| Compound | Symmetry | Theory | K$_0$ [GPa] | observed |
|---|---|---|---|---|
| rhombohedral TiSn$_3$S$_8$ | R$\bar{3}$m | PW91 | 38 | - |
| rock-salt GeSe | Fm-3m | rev-vdW-DF2 | 60 | GeSe (Pnma): bulk modulus = 37.9 GPa |